crystal & space group & system & method & remark & result & measured \\
\hline
YAlO$_{3}$ & Pnma, No. 62 & +0.5% biaxial strain in the (001) plane & HSE06 & - & cell volume per atom 10.2 A^3/atom & unstrained YAlO3 (P63/mmc): volume 12.34 Å³/atom (diffraction) \\
1T-TiS$_{2}$ & - & -1% uniaxial strain along [0001] & GFN1-xTB (tight binding) & doubtful: it relaxed to a cell whose proportions differ from the given one's by over 8% & density of states within about 0.2 eV of the Fermi energy 1.705 states/eV per atom; mean Fermi velocity ⟨v$_{F}$⟩ 0.516 10⁵ m/s; strain-induced change in total energy 0.611 meV per atom; axial stress under uniaxial loading (tensile positive) -0.685 GPa & - \\
tetragonal KNbO$_{3}$ & - & +3.6% shear strain between [110] and [001] & TPSS & doubtful: the cells may differ in a second way, such as a distortion that only some of them made, so their differences needn't come from the stated change & electron effective mass 0.54 m_e & - \\
Ga$_{2}$AlP$_{3}$ & Cm, No. 8 & - & CHGNet 0.3.0 (machine-learned potential) & - & cell volume per atom 20.8 A^3/atom & - \\
Pb$_{3}$MgS$_{4}$ & P4/mmm, No. 123 & +3% biaxial strain in the (001) plane & PBEsol+SOC & - & theoretical direct gap E$_{g}$,dir 0.151 eV & - \\
MgPd$_{3}$Cu$_{2}$ & P-3m1, No. 164 & +4.5% biaxial strain in the (10-10) plane & PBEsol & - & strain-induced change in total energy 35.41 meV per atom; average of the two in-plane principal stresses (tension taken as positive) 8.627 GPa & - \\
In2B4N3As3 & Amm2 & - & r2SCAN+D3(BJ) & - & formation enthalpy 0.35 eV per atom & - \\
LaMnPtGe2 & I-4m2 & -3% biaxial strain in the (001) plane & HSE06 & - & magnetic moment per atom 0.00 Bohr magnetons per atom & - \\
Fe3CoPtNi7 & Pmmm & +1% biaxial strain in the (001) plane & HSE12s & - & magnetic moment per atom 1.55 Bohr magnetons per atom & - \\
PtS2F2 & C2/m & at 1.5 GPa & r2SCAN-L & - & density of states within about 0.2 eV of the Fermi energy 0.440 states/eV per atom & - \\
Mg$_{3}$Lu$_{4}$Al & P4/mmm, No. 123 & +2.4% biaxial strain in the (001) plane & PBEsol & - & density of states within about 0.2 eV of the Fermi energy 0.869 states/eV per atom; strain-induced change in total energy 4.149 meV per atom; average of the two in-plane principal stresses (tension taken as positive) 1.274 GPa & - \\
MnSbS$_{2}$Br & C2/m, No. 12 & -3% biaxial strain in the (001) plane & LDA & - & maximum atom-resolved spin moment 4.632 μB; strain-induced change in total energy 13.79 meV per atom; average of the two in-plane principal stresses (tension taken as positive) -3.550 GPa & - \\